Simulation summary

orthorhombic magnesium silicon nitride, -1% axial strain in the [100] direction / DFT-PBE / computed band gap: 4.04 eV; vs lab value: unstrained MgSiN2 (Pna21): band gap 5.6 eV (X-ray emission and absorption)
TiCoCu2 [Pmmm], -0.75% uniaxial strain along [100] / WC / computed band gap: 0.00 eV
zinc germanium dinitride (ZnGeN$_2$) [P3m1] / B3LYP / computed band gap: 0.74 eV; vs lab value: ZnGeN2 (Pna21): band gap 3.4 eV (direct)
Ti4Ni7Ge6 [Im-3m] / PW91 / computed band gap: 0.00 eV
bct Sn [I4/mmm], -1.2% uniaxial strain along [100] / SCAN / computed band gap: 0.00 eV; vs lab value: unstrained Sn (Fd-3m): band gap 0 eV (at an unstated temperature)
HgZn$_3$S$_2$Se$_2$ [Cm], -1.5% axial strain in the [100] direction / HSE06@PBE / computed band gap: 1.46 eV
Zn$_5$Se$_2$Te$_3$ [C2/m] / DFT-r2SCAN / computed band gap: 0.00 eV
germanium(II) selenide (GeSe), two-dimensional structure, uniaxial strain ε$_{xx}$ = +1.2%, x ∥ shortest lattice vector / DFT (LDA) / computed band gap: 0.98 eV
ZrSi$_2$CGe$_2$ [Imm2] / SCAN / computed band gap: 0.22 eV
ScZrGa$_2$ [Pmmm], biaxial ε$_∥$ = +1%, (001) plane / DFT-PBEsol / computed band gap: 0.00 eV
CsLiH2O2 [Pm] / PBE0@PBE / computed band gap: 5.51 eV
SnI2, sheet, on the lattice of PbI2 / DFT-HSE06 / computed band gap: 2.62 eV
W3Mo2Si10 [Fmmm], +4.5% uniaxial strain along [100], other dimensions held / DFT-r2SCAN / computed band gap: 0.00 eV
CdNi$_2$Br$_6$, two-dimensional structure, +2% in-plane uniaxial strain perpendicular to the shortest lattice vector / DFT-PBEsol / computed band gap: 0.81 eV
SnSiO$_4$ [Cmmm] / HSEsol / computed band gap: 3.57 eV
Cd$_2$ZnSeTe$_2$ [Imm2], biaxial ε$_∥$ = +2%, (100) plane / DFT-PBE / computed band gap: 0.27 eV
CaPbC$_2$O$_6$ [R$\bar{3}$] / PBE0@PBE / computed band gap: 6.48 eV
NbZn$_2$ [Fd$\bar{3}$m], in the unit cell of ZrZn$_2$ / DFT-r2SCAN / computed band gap: 0.00 eV
VCoSi [F$\bar{4}$3m] / DFT-PBEsol / computed band gap: 0.54 eV
anatase titanium(IV) oxide [I4$_1$/amd], initial structure: C2/c / DFT-HSE06 / computed band gap: 3.64 eV; vs lab value: band gap 3.4 eV
gallium monophosphide (GaP) / DFT-PBE / computed band gap: 1.58 eV; vs lab value: band gap 2.26 eV (cubic, 300 K)
FeCo$_3$ [Pmm2], +1% biaxial strain in (001), no Poisson relaxation / TPSS / computed band gap: 0.00 eV
copper monoxide (CuO) [P4$_2$/mmc], applied [110]–[001] shear of +4.5% / DFT-PBE / computed band gap: 0.00 eV
zinc selenogallate (ZnGa$_2$Se$_4$) [Ama2], biaxial ε$_∥$ = -0.5%, (001) plane / HSE06@PBE / computed band gap: 1.75 eV; vs lab value: unstrained ZnGa2Se4 (phase not stated): band gap 2.2 eV (298 K, approximate value)
GaAlAsSb [R3m], under an applied pressure of 1 GPa / PW91 / computed band gap: 0.31 eV
B2 CuZr, +1% axial strain in the [110] direction / PBE+SOC / computed band gap: 0.00 eV
TiTa2Nb2Ru5 [P4/mmm], +3% biaxial strain in the (001) plane, other dimensions held / DFT (LDA) / computed band gap: 0.00 eV
Pb$_3$Hg$_3$S$_2$Se$_4$ [P4mm] / DFT-HSE06 / computed band gap: 0.00 eV
SiO2 [Pna21], +3.6% uniaxial strain along [010] / HSE06@PBE / computed band gap: 7.40 eV; vs lab value: unstrained SiO2 (amorphous, fused silica): band gap 8.7 eV
PtSSe [P3m1], P3m1 order with 12% unlike pairs / HSE06@PBE (remark: doubtful: the step to a band edge, which was taken from another method's bands, may not hold here) / computed band gap: 0.43 eV
InAl$_3$P$_2$As$_2$ [Pmm2] / HSE06@PBE / computed band gap: 1.80 eV
Al$_2$PAs [R3m], biaxial ε$_∥$ = -2.4%, (0001) plane / HSE06@PBE / computed band gap: 1.79 eV